formula	space group	system	method	remark	result	observed
(110)-oriented Al<sub>2</sub>As<sub>3</sub>In surface	Cmc2<sub>1</sub>	film 12.3 angstroms in thickness	SCAN+rVV10	-	calculated band gap 1.67 eV	-
CNNbTa	P3m1	-	MACE-MPA-0 (machine-learned potential)	-	lowest optical phonon at the zone centre (negative if imaginary) 130.5 cm⁻¹	-
(110)-oriented ordered K<sub>0.2</sub>Na<sub>0.8</sub>I surface	I4/mmm	film 9.8 angstroms in thickness	DFT-PBEsol	-	ionization potential 5.83 eV	-
InAl3N2As2	P3m1	(11-20) surface, 7.3 Å film	DFT-HSE06	-	electron affinity 4.12 eV	-
(110)-oriented AlRu<sub>4</sub>Ta<sub>2</sub>Ti surface	P4/mmm	film 4.4 angstroms in thickness	DFT-r2SCAN	-	density of states within about 0.2 eV of the Fermi level 0.666 states/eV per atom	-
TaV2Ni6Zn3	Cmmm	-	DFT-r2SCAN	-	density of states within about 0.4 eV of the Fermi level 0.620 states/eV per atom; shear modulus (Hill average) 86.82 GPa; Young's modulus (Hill average) 226.5 GPa; energy of mixing from VNi2Zn and TaNi2Zn in the P4/mmm structure -9.096 meV/atom; Poisson's ratio (Hill average) 0.305; longitudinal speed of sound in a polycrystal 5.677 km/s	-
(11-20)-oriented AsAuSr surface	P-6m2	film 6.7 angstroms in thickness	WC	-	density of states within about 0.2 eV of the Fermi level 0.178 states/eV per atom	-
(100)-oriented BaN<sub>2</sub>Zr surface	P4/nmm	film 8.3 angstroms in thickness	HSE12s	-	calculated band gap 2.08 eV	bulk BaN2Zr (P4/nmm): band gap 1.97 eV (polycrystal, optical absorption edge)
calcium thiosilicate	Fddd	Y dopant on a Ca site (Y<sub>Ca</sub>), 1 in every 8 substituted	MS0	doubtful: it includes the strain energy of another functional's geometry	substitution energy 1.25 eV	-
aluminum thiophosphate	C2/m	-	BLYP+D3	doubtful: it includes the strain energy of another functional's geometry	formation energy -0.74 eV per atom	-
(101)-oriented NbPd<sub>2</sub>Zr<sub>3</sub> surface	P4/mmm	film 12.7 angstroms in thickness	DFT-PBEsol	-	surface energy 2.17 J/m²	-
(010)-oriented Cd<sub>4</sub>HgS<sub>3</sub>Te<sub>2</sub> surface	Cm	film 6.5 angstroms in thickness	DFT-HSE06	-	ionization potential 5.99 eV	-